Compound & Space group & System & Method & Remark & Result & expt. \\
\hline
stannite Cu2HgSnSe4 & I-42m & - & HSE06 & - & theoretical E_g 0.30 eV & band gap = 0.17 eV (tetragonal) \\
In2GeTe & I-42d & - & HSE06 with spin-orbit coupling where it matters, at 300 K & - & hole density-of-states effective mass (HSE06) 0.30 mₑ & - \\
Lu₂₄Cu₂₃ScO₇₂ & P1̄ & - & r²SCAN+U & - & magnetic moment 0.00 μB/atom & - \\
Mg₃RuO₆ & R3̄ & - & r2SCAN & - & V/N 10.7 Å^3/atom & - \\
Sr₂Cd₆Sn₃ & P6̄2m & - & r²SCAN+rVV10 & - & magnetic moment 0.00 μB/atom & - \\
Bi₂₄NbSb₇Se₄₈ & P1 & - & r²SCAN+rVV10 & the magnetic order is undecided & maximum on-site magnetic moment 1.11 Bohr magnetons; saturation magnetisation μ_0M_s 0.01 T; ferromagnetic stabilization energy relative to the lowest competing magnetic order 0.0 meV per magnetic atom & - \\
(101̄0) C36 Laves phase MgNi₂ surface & - & - & r2SCAN & - & work function φ 4.10 eV & - \\
MgNi₄O₅(O₂)₂ & P2/c & - & r2SCAN & - & flatness of the crystal's equilibrium form 2.435; fraction of the Wulff shape covered by the predominant {hkl} family 44 % & - \\
Cu₇Ge & P2₁/m & - & r2SCAN & - & average energy of a set of vacancies 0.36 eV & - \\
La₂CdSe₄ & Fd3̄m & - & HSE06 & - & theoretical E_g 1.43 eV & - \\
(103) V₂Ru surface & I4/mmm & - & r2SCAN & - & γ_surf 2.99 J m-2 & - \\
MgPd & P4/mmm & - & revTPSS & - & crystal density 6.96 g/cm³; DOS at the Fermi level 0.25 per eV per atom & - \\
BaAu₁₁Zn & C2/m & - & r2SCAN & - & V/N 19.4 Å^3/atom & - \\
Sr₂CuIn₃ & Cm & - & r²SCAN+rVV10 & - & incompressibility 45 GPa & - \\
Li₃Pt₃As₂ & Cmcm & - & r2SCAN & - & V/N 15.2 Å^3/atom & - \\
Rb₂TaNiS₄ & C2/c & - & r²SCAN+rVV10 & - & crystal density 4.11 g/cm³; energy relative to competing phases 27 meV/atom; cohesion energy 4.63 eV per atom & - \\
Cu₂ZnSiTe₂S₂ & C2 & - & r2SCAN & - & E_f -0.41 eV per atom & - \\
Pb₈Te & I4/mmm & - & r2SCAN & - & E_f 0.00 eV per atom & - \\
GdCo2Ni2B & Cmm2 & (001) surface & r2SCAN & - & H adsorption energy (r2SCAN) -0.99 eV; N adsorption energy (r2SCAN) -1.24 eV; hydrogen adsorption energy minus nitrogen adsorption energy with the r2SCAN meta-GGA functional 0.25 eV & - \\
Al7CrRu8O32 & P-1 & - & r2SCAN & the magnetic order is undecided & magnetic moment 0.00 μB/atom & - \\
(101̄0) InMo₃Se₃ surface & P6₃/m & - & r2SCAN & on (10−10), next to In and Mo & E_a(H₂(g) dissociative adsorption, r2SCAN) 1.888 eV; energy of dissociatively adsorbed H₂ with adjacent fragments, using the r²SCAN functional 1.89 eV; TS energy for H₂ bond scission calculated with the r2SCAN meta-GGA 1.89 eV & - \\
La₃Mg₃Ru₂ & C2/m & - & r²SCAN+rVV10 & - & magnetic moment 0.00 μB/atom & - \\
SrLa₈Sc₇O₂₄ & P1̄ & - & HSE06 & - & E_f -3.50 eV per atom & - \\
Li₂CaSiO₄ & Pmn2₁ & - & HSE06 & - & theoretical direct gap E_g^dir 7.16 eV & - \\
AlSbI6 & P21/m & (110) surface & r²SCAN+rVV10 & - & γ_surf 0.11 J m-2 & - \\
BaHoAgS₃ & C2/m & - & HSE06 & - & crystal density 5.70 g/cm³; energy relative to competing phases 9 meV/atom & - \\
Mg7CoV8O16 & P-1 & - & HSE06 & - & E_f -2.56 eV per atom & - \\
TbIrSi & Pnma & - & r2SCAN & - & V/N 18.0 Å^3/atom & volume = 17.88 Å³/atom (diffraction) \\
ZrRh₃B & Pm3̄m & - & r²SCAN+rVV10 & - & crystal density 9.90 g/cm³; energy relative to competing phases 44 meV/atom; cohesion energy 6.74 eV per atom; DOS at the Fermi level 0.02 per eV per atom & - \\
La₃Te₂S & P3̄m1 & - & r²SCAN+rVV10 & - & magnetic moment 0.00 μB/atom & - \\
GdAgGe & P-62m & - & r2SCAN & the magnetic order is undecided & maximum on-site magnetic moment 7.10 Bohr magnetons; saturation magnetisation μ_0M_s 0.00 T; absolute spin polarisation at the Fermi level 0.00 %; ferromagnetic stabilization energy relative to the lowest competing magnetic order -11 meV per magnetic atom & - \\
MnZnSb & P2₁/m & - & r2SCAN & - & elongation of the Wulff shape 1.06; flatness of the crystal's equilibrium form 1.38; fraction of the Wulff shape covered by the predominant {hkl} family 40 %; average surface energy γ_avg of the Wulff particle 0.648 J m-2; formation energy E_f of 5 nm NPs -0.023 eV per atom; particle sphericity from the Wulff construction 0.89 & - \\